Simulation summary

r²SCAN run on PbZrO3 [P4mm] (remark: has imaginary modes; without LO-TO splitting) finished: top optical phonon = 556 cm⁻¹
r²SCAN run on LiBeSb [P63mc] (remark: without LO-TO splitting) finished: top optical phonon = 457 cm⁻¹
r²SCAN run on Ca2GaTaO6 [C2/m] (remark: has imaginary modes; without LO-TO splitting) finished: top optical phonon = 847 cm⁻¹
r2SCAN+U run on Ba2CoReO6 [Fm-3m] (remark: without LO-TO splitting) finished: top optical phonon = 767 cm⁻¹
r2SCAN+U run on orthorhombic Pr2NiO4 [Cmce] (remark: has imaginary modes; without LO-TO splitting) finished: top optical phonon = 708 cm⁻¹
r²SCAN run on Lu2ZnO4 [C2/m] (remark: without LO-TO splitting) finished: top optical phonon = 710 cm⁻¹
r2SCAN+rVV10 run on In2Se3 [Imm2] (remark: without LO-TO splitting) finished: top optical phonon = 234 cm⁻¹ [expt.: In2Se3 (3-layer polytype, R3m): highest zone-centre phonon 250 cm⁻¹ (295 K, micro-Raman)]
r²SCAN run on RbSr(BH4)3 [Pna21] (remark: without LO-TO splitting) finished: top optical phonon = 2479 cm⁻¹
r2SCAN+rVV10 run on Ag2InGaTe4 [I-4] (remark: without LO-TO splitting) finished: top optical phonon = 199 cm⁻¹
r2SCAN+rVV10 run on Al2GeCl8 [C2/m] (remark: without LO-TO splitting) finished: top optical phonon = 545 cm⁻¹
r2SCAN+rVV10 run on CsPrCdTe3 [Cmcm] (remark: without LO-TO splitting) finished: top optical phonon = 163 cm⁻¹
r²SCAN run on SrBi2Ta2O9 [Aea2] (remark: has imaginary modes; without LO-TO splitting) finished: top optical phonon = 937 cm⁻¹
r²SCAN run on Ru7B3 [P63mc] (remark: without LO-TO splitting) finished: top optical phonon = 650 cm⁻¹
r²SCAN run on NbP [I41md] (remark: without LO-TO splitting) finished: top optical phonon = 390 cm⁻¹ [expt.: highest zone-centre phonon 389.2 cm⁻¹ (non-centrosymmetric body-centred tetragonal (NbAs type), single crystal, 300 K, polarized micro-Raman)]
r2SCAN+U run on Mg6ZnVO8 [P4/mmm] (remark: without LO-TO splitting) finished: top optical phonon = 633 cm⁻¹
r2SCAN+U run on Mn2(PO4)F [C2/c] (remark: without LO-TO splitting) finished: top optical phonon = 1114 cm⁻¹
r2SCAN+U run on NaYNiWO6 [P21] (remark: without LO-TO splitting) finished: top optical phonon = 860 cm⁻¹
r²SCAN run on GeSiS4 [I-4] (remark: without LO-TO splitting) finished: top optical phonon = 527 cm⁻¹
r2SCAN+U run on SrMg14VO16 [Pmmm] (remark: without LO-TO splitting) finished: top optical phonon = 721 cm⁻¹
r²SCAN run on Fe2P-type Mn2P [P-62m] (remark: without LO-TO splitting) finished: top optical phonon = 429 cm⁻¹
r²SCAN run on CrSbSe [P213] (remark: without LO-TO splitting) finished: top optical phonon = 247 cm⁻¹
r2SCAN+U run on KMnPO4·H2O [Pmn21] (remark: has imaginary modes; without LO-TO splitting) finished: top optical phonon = 3567 cm⁻¹
r²SCAN run on In2GaAlS6 [C2/c] (remark: without LO-TO splitting) finished: top optical phonon = 484 cm⁻¹
r²SCAN run on TlC3H2Se [P-1] (remark: without LO-TO splitting) finished: top optical phonon = 3171 cm⁻¹